ordered W$_{0.5}$Mo$_{0.5}$Se$_{2}$, 2D sheet, uniaxial strain ε$_{yy}$ = +1.2%, y in-plane and ⊥ shortest lattice vector; DFT-HSE06; computed E$_{g}$^dir: 2.042 eV
pyrargyrite Ag$_{3}$SbS$_{3}$ (space group R3c), +2.4% (0001) biaxial strain; PET-OMat-S+D3(BJ) (machine-learned potential); strain energy per atom: 1.330 meV per atom; mean in-plane stress σ$_{∥}$ (positive = tensile): 0.450 GPa
rock-salt YSb (space group Fm$\bar{3}$m); rev-vdW-DF2; electronic density of states near the Fermi level (within about 0.2 eV): 0.142 states/eV per atom; Hill-averaged shear modulus G$_{H}$: 38.41 GPa; Hill-averaged Young's modulus: 95.73 GPa; C11: 155.3 GPa; C12: 16.59 GPa; C44: 25.30 GPa
NaLiCu$_{2}$Se$_{2}$ (space group P4mm), +3% [001] uniaxial strain; DFT-PBEsol; mean atomic volume: 17.6 Å3/atom
Ba$_{2}$SrNb$_{3}$O$_{9}$ (space group P$\bar{3}$m1); DFT-PBE; mass density: 6.274 g cm⁻³; average nearest-neighbor distance ⟨d$_{NN}$⟩: 2.220 Å; unit-cell edge length a: 5.810 Å; c lattice constant: 7.107 Å; mean Nb-site bond distance (CN = 6): 2.053 Å
ordered Sc$_{0.5}$In$_{0.5}$N (space group C2/m); PET-MAD-S 1.6+D3(BJ) (machine-learned potential); bulk elastic modulus: 203 GPa
NbTaN2 (space group P-6m2), P-6m2 order with 62% unlike pairs; PET-MAD-S 1.6 (machine-learned potential); energy measured from that of the P$\bar{6}$m2 ordering with an unlike-pair fraction of 25%: -2.565 meV per atom
TaV6Sn6 (space group P6/mmm); DFT-PBE; max. atomic spin moment m$_{s}$: 0.000 μ_B
WMoSe$_{2}$Te$_{2}$ (space group P3m1); DFT (LDA) (remark: doubtful: it includes the strain energy of another functional's geometry); enthalpy of formation: -0.37 eV/atom
Ca3SeTe2 (space group P-6m2); DFT-PBEsol (remark: without LO-TO splitting); highest optical phonon frequency at Γ: 255 1/cm
SrCaFeBiO$_{6}$ (space group F$\bar{4}$3m); vdW-DF-cx; electronic density of states near the Fermi level (within about 0.2 eV): 0.262 states/eV per atom; spin polarization around the Fermi energy: -81.69 %; max. atomic spin moment m$_{s}$: 2.424 μ_B
Ge$_{2}$SbGaTe$_{5}$ (space group P3m1), (0001) plane strained biaxially by -4.5%, remaining dimensions unchanged; rev-vdW-DF2; strain energy per atom: 40.27 meV per atom; mean in-plane stress σ$_{∥}$ (positive = tensile): -5.526 GPa
TaCr$_{2}$CN$_{2}$ (space group Amm2); MACE-MPA-0 (machine-learned potential); Hill-averaged shear modulus G$_{H}$: 137.2 GPa; Hill-averaged Young's modulus: 350.1 GPa; ν (Hill average): 0.276; longitudinal sound velocity v$_{l}$ (polycrystalline): 6.716 km s⁻¹; isotropic aggregate V$_{S}$: 3.737 km s⁻¹; Debye temperature (elastic): 592.3 K
ReSeTe (space group P-6m2); PBE+D3(BJ); electronic density of states near the Fermi level (within about 0.2 eV): 0.862 states/eV per atom; spin polarization around the Fermi energy: 13.58 %; max. atomic spin moment m$_{s}$: 0.514 μ_B
β-Sn3N4 (space group P63/m), +0.75% uniaxial strain along [0001]; DFT-PBE; strain energy per atom: 0.654 meV per atom; uniaxial stress σ (positive in tension): 1.550 GPa
NbReB (space group Fmmm); SevenNet-l3i5 (machine-learned potential) (remark: without LO-TO splitting); highest optical phonon frequency at Γ: 580 1/cm
cubic SrZrO$_{3}$ (space group Pm$\bar{3}$m), pressurized to 7.5 GPa; DFT-PBEsol; mean atomic volume: 13.6 Å3/atom [experiment: SrZrO3 (Pnma) at ambient pressure: volume = 13.79 Å³/atom (diffraction)]
TiNbAl6 (space group Cmmm), -1.5% uniaxial strain along [100]; DFT-PBEsol; electronic density of states near the Fermi level (within about 0.2 eV): 0.304 states/eV per atom; strain energy per atom: 3.454 meV per atom; uniaxial stress σ (positive in tension): -4.753 GPa
Ta$_{2}$O$_{5}$ (space group I4/mmm); MACE-MPA-0 (machine-learned potential); mean atomic volume: 19.0 Å3/atom [experiment: Ta2O5 (Pmmm): volume = 12.73 Å³/atom (diffraction)]
trigonal ordered ReS1.5Se0.5 (space group P-3m1, #164); DFT-PBE; electronic density of states near the Fermi level (within about 0.4 eV): 0.847 states/eV per atom
Zr$_{3}$PtS$_{8}$ (space group R$\bar{3}$m); DFT-r2SCAN; electron effective mass m*: 0.44 m0
B$_{6}$N$_{5}$As (space group R32); GFN1-xTB (tight binding) (remark: without LO-TO splitting); highest optical phonon frequency at Γ: 1384 1/cm
ordered W$_{0.5}$Mo$_{0.5}$O$_{3}$ (space group P4mm), -1.5% (001) biaxial strain; PET-MAD-S 1.6 (machine-learned potential) (remark: without LO-TO splitting); highest optical phonon frequency at Γ: 1040 1/cm
In$_{2}$AlP$_{2}$As (space group P3m1); GFN1-xTB (tight binding) (remark: without LO-TO splitting); highest optical phonon frequency at Γ: 364 1/cm
ordered Al$_{0.25}$Ga$_{0.75}$As (space group Pm); PBE+D3(BJ) (remark: doubtful: it includes the strain energy of another functional's geometry); energy measured from that of the Cm ordering with an unlike-pair fraction of 42%: 0.104 meV per atom
Ca2Cd2AlAs (space group P-6); PET-OMat-S (machine-learned potential) (remark: without LO-TO splitting); highest optical phonon frequency at Γ: 261 1/cm
FeNiBP (space group Pm); DFT-PBE; computed band gap E$_{g}$: 0.00 eV
BaMnO3 (space group P63mc), +1.5% biaxial strain in the (0001) plane, other dimensions held; MACE-MPA-0 (machine-learned potential); strain energy per atom: 3.649 meV per atom; mean in-plane stress σ$_{∥}$ (positive = tensile): 2.552 GPa
ordered W$_{0.5}$Mo$_{1.5}$N (space group Cm); LAK; computed band gap E$_{g}$: 0.00 eV
LaYbAl2O6 (space group P-3m1), on the lattice of YYbAl2O6; DFT-PBEsol; average nearest-neighbor distance ⟨d$_{NN}$⟩: 1.905 Å; mean La-site bond distance (CN = 6): 2.301 Å
Ge$_{2}$In$_{2}$O$_{5}$ (space group P$\bar{3}$m1); r2SCAN+rVV10; computed E$_{g}$^dir: 0.640 eV
Hf$_{2}$N$_{2}$ClBr, 2D sheet; PET-OMat-S (machine-learned potential); average in-plane Young's modulus of the sheet: 129.1 N/m